Within r²SCAN+rVV10, Sr₄OCl₆ (#186) is found to have a density of 3.48 g/cm³, an energy above competing phases of -50 meV/atom and a cohesive energy of 4.68 eV/atom. In experiments on it, the density is 3.44 g/cm³ (hexagonal, directly measured density).

VPt₃ (#221) was studied in DFT (r2SCAN), where its volume equals 14.8 Å³/atom. In experiments on it, the volume is 14.49 Å³/atom (diffraction).

W2MoReB4 (Pmm2) was studied in DFT (r2SCAN), where its shear modulus equals 180.3 GPa and its Young's modulus equals 461 GPa.

Within DFT (r2SCAN), NbRuSi (#189) is found to have a volume of 14.7 Å³/atom.